{"compound": "Mo₂W₂Se₇S", "space_group": "P1, #1", "method": "r²SCAN+D3(BJ)", "ρ [g/cm3]": 7.838, "average distance from each atom to its closest neighbor [angstrom]": 2.484, "lattice parameter along the a axis [angstrom]": 6.569, "lattice constant b [angstrom]": 6.571, "cell parameter along the c axis [angstrom]": 6.755, "mean separation ⟨d⟩ between selenium and its 3 closest neighbors [angstrom]": 2.526}
{"compound": "Sn₃H₁₂GaN", "space_group": "R3m, #160", "method": "HSE06+D3", "ρ [g/cm3]": 2.886, "average distance from each atom to its closest neighbor [angstrom]": 1.693, "lattice parameter along the a axis [angstrom]": 11.28, "cell parameter along the c axis [angstrom]": 7.084, "average distance from the Sn site to its 3 nearest neighbors [angstrom]": 1.699}
{"compound": "Zn₄HfZr₃", "space_group": "P4/mmm, #123", "method": "MACE-MPA-0 (machine-learned potential)", "remark": "without LO-TO splitting", "maximum zone-center phonon frequency (no LO-TO splitting) [1/cm]": 184}
{"compound": "InZnBa₂", "space_group": "Fm3̄m, #225", "method": "r2SCAN", "cell volume per atom [Å³ per atom]": 36.7}
{"compound": "BaAuInGa2", "space_group": "Imm2", "method": "MACE-MPA-0 (machine-learned potential)", "isotropic shear modulus μ (Hill approximation) [GPa]": 21.28, "Young's modulus (Voigt–Reuss–Hill average) [GPa]": 55.18, "polycrystalline Poisson's ratio ν (Hill average)": 0.297, "longitudinal sound velocity vl (polycrystalline) [km s⁻¹]": 3.082, "transverse acoustic velocity vT in polycrystalline form [km s⁻¹]": 1.657, "Debye temperature (elastic) [K]": 187.8}
{"compound": "Al₅In₂As₄Sb₃", "space_group": "R3m, #160", "method": "revPBE0+SOC", "calculated direct band gap [eV]": 0.725}
{"compound": "SnHfCu", "space_group": "P6₃mc, #186", "system": "on the lattice of CuTiSn", "method": "r2SCAN", "ρλ along the c-axis [10⁻¹⁶ Ω m²]": 10.98}
{"compound": "HgNaCsS₂", "space_group": "I4̄m2, #119", "method": "PBEsol", "Debye temperature (elastic) [K]": 174.2}
{"compound": "Zn₂SSe", "space_group": "R3m, #160", "system": "+1% biaxial strain in the (0001) plane", "method": "r2SCAN", "cell volume per atom [Å³ per atom]": 21.4}
{"compound": "GaV₂C", "space_group": "R3̄m, #166", "method": "HSE06", "formation energy [eV atom⁻¹]": -0.56}
{"compound": "Ga₂In₂Ba", "space_group": "I4/mmm, #139", "system": "+3.6% biaxial strain in the (110) plane", "method": "r2SCAN", "strain along the (110) plane normal [%]": -2.030}
{"compound": "Al₂GaN₃", "space_group": "P3m1, #156", "system": "at 1.5 GPa", "method": "r2SCAN", "cell volume per atom [Å³ per atom]": 10.7}
{"compound": "delafossite PdRhO₂", "method": "r2SCAN", "lattice parameter along the a axis [angstrom]": 3.036, "cell parameter along the c axis [angstrom]": 18.09, "ρ [g/cm3]": 8.325, "average distance from each atom to its closest neighbor [angstrom]": 2.005, "experimental value": "a = 3.021, c = 18.083 Å (powder X-ray diffraction)"}
{"compound": "AuMoV₂", "space_group": "P4/mmm, #123", "method": "HSE06", "calculated Eg [eV]": 0.00}
{"compound": "Cr₂MoNbC₂", "space_group": "P4mm, #99", "method": "TPSS", "calculated Eg [eV]": 0.00}
{"compound": "AlCu₄Ti", "space_group": "F4̄3m, #216", "method": "PET-MAD-S 1.6 (machine-learned potential)", "formation energy [eV atom⁻¹]": -0.15}
{"compound": "IrV₂C", "space_group": "R3̄m, #166", "method": "r2SCAN", "ρ0λ within the basal plane [10⁻¹⁶ Ω m²]": 5.968, "ρλ along the c-axis [10⁻¹⁶ Ω m²]": 19.12}
{"compound": "ZrHfN₂", "space_group": "Pmma, #51", "method": "PET-OMAD-S (machine-learned potential)", "isotropic shear modulus μ (Hill approximation) [GPa]": 148.3, "Young's modulus (Voigt–Reuss–Hill average) [GPa]": 367.9, "polycrystalline Poisson's ratio ν (Hill average)": 0.240, "longitudinal sound velocity vl (polycrystalline) [km s⁻¹]": 6.360, "transverse acoustic velocity vT in polycrystalline form [km s⁻¹]": 3.720, "Debye temperature (elastic) [K]": 543.6}
{"compound": "Al₂MnY", "space_group": "Cmcm, #63", "method": "HSE12s", "DOS within ~0.2 eV of EF [states/eV per atom]": 0.376, "spin polarisation near the Fermi level [%]": -5.11, "max. atomic spin moment ms [μB]": 4.497}
{"compound": "SnSi3", "space_group": "P-4m2", "method": "MS-PBEl", "cell volume per atom [Å³ per atom]": 23.6}
{"compound": "GaAlBaSiSe₆", "space_group": "P1, #1", "method": "GW (G0W0@PBEsol)", "calculated Eg [eV]": 3.37}
{"compound": "GaZn₂Ca₃", "space_group": "P4/mmm, #123", "system": "-1% biaxial strain in the (100) plane", "method": "HISS", "DOS within ~0.2 eV of EF [states/eV per atom]": 0.470}
{"compound": "BiAlGaSb", "space_group": "Cc, #9", "system": "+3% shear strain between [001] and [010]", "method": "r2SCAN", "min. optical phonon freq. at Γ (imag. as negative) [1/cm]": 48.26}
{"compound": "Ba₂Ge₃Si", "space_group": "P6̄m2, #187", "method": "HSE06", "formation energy [eV atom⁻¹]": -0.41}